{"formula": "fcc palladium", "measured": "volume = 14.75 Å³/atom (diffraction)", "xc": "DFT (LDA)", "volume per atom [A^3/atom]": 14.2}
{"formula": "BaSrTi2O6", "sg": "P4/mmm", "case": "1 + 1 superlattice", "xc": "PET-MAD-S 1.6+D3(BJ) (machine-learned potential)", "volume per atom [A^3/atom]": 12.2}